Computed values

According to r2SCAN, Zr$_{2}$MnRu (space group No. 225) has an atomic volume of 18 A^3/atom.
When NaBiO3 (R-3) is measured, the volume is 14.31 Å³/atom (diffraction). At the r2SCAN level, ilmenite NaBiO3 (space group R-3) shows an atomic volume of 14 A^3/atom.